DFT results

At the PBEsol level, LaIn2N3 (P-3m1) (P-3m1 order with 17% unlike pairs) shows a volume of 14 Å³/atom. At the r2SCAN level, cubic tin(II) telluride (remark: doubtful: the gap is so narrow that the bands may be crossed or inverted) shows a calculated band gap of 0.1 eV. In experiments on it, the band gap is 0.3 eV (NaCl type). At the PBEsol level, Mn3GaN (Pm-3m) (spins alternating (111) planes) shows a volume of 10 Å³/atom. Experiment gives Mn3GaN (Pm-3m) a volume of 11.85 Å³/atom (diffraction). According to r2SCAN+rVV10, demicheleite-(Br) (bismuth sulfide bromide) (+3.6% uniaxial strain along [010]) has a hole mass (harmonic mean over directions) of 1.044 m_e, an energy relative to the unstrained cell of 5.352 meV/atom and a uniaxial stress, positive in tension of 1.703 GPa. At the WC level, Li4Co3OF8 (Cm) (+1% biaxial strain in the (100) plane) shows a largest spin moment on one atom of 2.674 μB. According to PBE, MnCoNi<sub>2</sub> (C2/m, No. 12) (remark: doubtful) has a volume of 11 Å³/atom. At the PBE level, zirconium titanate (P-4m2, No. 115) shows a calculated band gap of 2.4 eV. When ZrTiO4 (alloy, Pbcn) is measured, the band gap is 3.65 eV (diffuse reflectance at room temperature). According to MACE-MPA-0 (machine-learned potential), Sr<sub>2</sub>ZrHfO<sub>6</sub> (Fm-3m, No. 225) has a volume of 14 Å³/atom. According to HSE06, WZ aluminum arsenide (+1.5% uniaxial strain along [1-100]) has a calculated smallest direct gap of 2.398 eV. When unstrained AlAs (F-43m) is measured, the smallest direct gap is 3.01 eV (300 K). According to PBEsol, Ta2O5 (Pmmn) (+0.5% biaxial strain in the (100) plane) has a longest distance from O to its first shell of neighbours of 2.205 Å and a strain normal to the (100) plane of -0.414 %. According to PBEsol, Y<sub>2</sub>Ni<sub>2</sub>BiSb (R3m, No. 160) (-1.5% biaxial strain in the (0001) plane) has a strain normal to the (0001) plane of 1.212 %. According to PBEsol, Fe<sub>2</sub>CS (Pmc2<sub>1</sub>, No. 26) has a density of 6.669 g/cm³, a mean distance to the nearest neighbour of 1.967 Å, a lattice constant a of 2.806 Å, a lattice constant b of 5.598 Å, a lattice constant c of 4.937 Å and a mean distance from the S site to its 6 nearest neighbours of 2.221 Å. At the PBE+D3(BJ) level, InAlN<sub>2</sub> (P3m1, No. 156) (-1.5% uniaxial strain along [0001]) shows a hole mass (harmonic mean over directions) of 0.458 m_e, an energy relative to the unstrained cell of 2.338 meV/atom and a uniaxial stress, positive in tension of -3.717 GPa. According to EAM (force field), Fe<sub>2</sub>Pt<sub>3</sub> (I4/mmm, No. 139) has a volume of 13 Å³/atom. At the PBE level, In<sub>2</sub>AlGaO<sub>6</sub> (R3, No. 146) (-1.2% biaxial strain in the (0001) plane) shows an energy relative to the unstrained cell of 4.119 meV/atom and a mean in-plane stress, positive in tension of -4.688 GPa. According to PBEsol, MgZnTe2 (P3m1) (+1.5% biaxial strain in the (11-20) plane) has a lowest optical phonon at the zone centre (negative if imaginary) of 37.55 cm⁻¹.